Calculated properties

Q: What does HISS give for Zn3Sn3SbP5 (space group #8)?
A: The calculated band-gap energy is 0.00 eV.

Q: What does DD-RSH-CAM give for MgHgC4N4S4 (space group #82)?
A: The calculated band-gap energy is 5.14 eV.

Experimentally, SnNb2O6 (C2/c) has an optical gap of 2.33 eV (roughly, with about 2.45 eV in most powders from a flux, at an unstated temperature, by diffuse reflectance).
Task: estimate the DD-PBE0 result for foordite tin niobate.
Answer: calculated band-gap energy 2.67 eV

Q: What does DFT-r2SCAN give for ScInTe2 (space group #166)?
A: The calculated band-gap energy is 0.00 eV.

Q: What does LC-ωPBE give for KLaSi2O6 (space group Fm-3m)?
A: The calculated band-gap energy is 10.79 eV.

Task: estimate the rMS-RPBEl result for InAl2N3 (space group #164) (ε_[1-100] = +2%, uniaxial).
Answer: calculated band-gap energy 2.54 eV

Q: What does DFT-PBEsol give for L12 Pt3Ag (space group #221) (ε_[001] = -0.8%, uniaxial)?
A: The calculated band-gap energy is 0.00 eV.

Task: estimate the HISS+SOC result for BaAgGa6 (space group #123).
Answer: calculated band-gap energy 0.00 eV

Q: What does TASK give for ordered AlP0.5Sb0.5 (space group #160) (at 3 GPa)?
A: The calculated band-gap energy is 0.96 eV.

Q: What does SOGGA give for Ca2WO5 (space group #15)?
A: The calculated band-gap energy is 2.39 eV.

Task: estimate the HSE12+SOC result for NbW3Al4 (space group #6) (using the Ti3NbAl4 cell parameters).
Answer: calculated band-gap energy 0.00 eV

Task: estimate the PBEsol+D3(BJ) result for ZnIn2SnN4 (space group #82) ([100]–[001] shear strain: +2.25%).
Answer: calculated band-gap energy 0.00 eV

Q: What does MN12-SX give for BaFe2C2 (space group #139) (biaxial ε∥ = +1.5%, (001) plane)?
A: The calculated band-gap energy is 0.00 eV.

Q: What does DFT-PBEsol give for BaP4 (space group #14)?
A: The calculated band-gap energy is 0.00 eV.

Task: estimate the HSE06+D3(BJ) result for Y2H2SeS3 (space group #6) (ε_[010] = +0.75%, uniaxial).
Answer: calculated band-gap energy 2.82 eV

Q: What does DFT-HSE06 give for InAu2AsTe4 (space group #1)?
A: The calculated band-gap energy is 0.77 eV.

Experimentally, unstrained MgTe (phase not stated) has a band gap of 3.5 eV (approximate value).
Q: What does r2SCAN+D3(BJ) give for MgTe (space group R-3m) (+0.5% biaxial strain in the (0001) plane)?
A: The calculated band-gap energy is 2.49 eV.

Task: estimate the DFT-PBEsol result for LiAg3I4 (space group #121) (biaxial ε∥ = +3%, (001) plane).
Answer: calculated band-gap energy 1.74 eV

Q: What does DFT (LDA) give for BaAlGaSe4 (space group #40)?
A: The calculated band-gap energy is 2.28 eV.

Q: What does optB88-vdW give for Rh2Cu3 (space group #139) (at 8 GPa)?
A: The calculated band-gap energy is 0.00 eV.

Q: What does evGW0@r2SCAN give for HfSe2Br2 (space group C2/m)?
A: The calculated band-gap energy is 2.67 eV.

Task: estimate the DFT-HSE06 result for Ta2RuN (space group #187).
Answer: calculated band-gap energy 0.00 eV

Task: estimate the HSEsol+SOC result for Ge3S3Se2Te (space group #156) (using the Hf3S3Se2Te cell parameters).
Answer: calculated band-gap energy 0.00 eV

Q: What does DFT-HSE06 give for FePdAl2 (space group #123)?
A: The calculated band-gap energy is 0.00 eV.